Formula  Space group  Functional  Volume [Å³ per atom]  measured
TaWMoAs$_{2}$P  Cm  SevenNet-l3i5 (machine-learned potential)  16.4  -
LaNdO$_{3}$  P3m1  DFT-LDA  14.9  -
PdSeS  Pca2$_{1}$  GGA-PBEsol  19.7  -
La$_{3}$Sc  Pm$\bar{3}$m  r2SCAN meta-GGA  33.8  -
rock-salt GeC  Fm$\bar{3}$m  MACE-MPA-0 (machine-learned potential)  11.0  -
cubic diamond (C)  -  WC  5.7  volume 5.67 Å³/atom (diffraction)
NaCl-type SrTe  -  GGA-PBEsol  36.2  -
ScGaAlN$_{3}$  P3m1  r2SCAN meta-GGA  12.1  -
Li$_{4}$SeS  P4/mmm  SCAN  16.7  -
WMoIrCoCu$_{4}$  Amm2  PET-OMat-S (machine-learned potential)  13.2  -
Th  Fm-3m  r2SCAN meta-GGA  31.9  volume 32.86 Å³/atom (diffraction)
HfIn$_{2}$N$_{3}$  Immm  PET-OMat-S (machine-learned potential)  13.5  -
TiWTaC$_{3}$  P3m1  MACE-MPA-0 (machine-learned potential)  10.6  -
Sc$_{3}$InN$_{4}$  Pm$\bar{3}$m  GGA-PBEsol  11.5  -
Hf$_{2}$TaNb$_{2}$N$_{5}$  Imm2  GGA-PBE  11.2  -
gahnite (ZnAl$_{2}$O$_{4}$)  -  DFT-LDA  9.2  volume 9.44 Å³/atom (diffraction)